PET-OMat-S (machine-learned potential) predicts that InAl<sub>3</sub>P<sub>3</sub>Sb [Amm2] has a formation energy per atom of -0.34 eV per atom.
rVV10 gives CBrN [Pmmn] (remark: without LO-TO splitting) a highest Γ-point phonon frequency of 2163 1/cm. In experiments on it, the highest zone-centre phonon is 2190 cm⁻¹ (polycrystal, 78 K, Raman).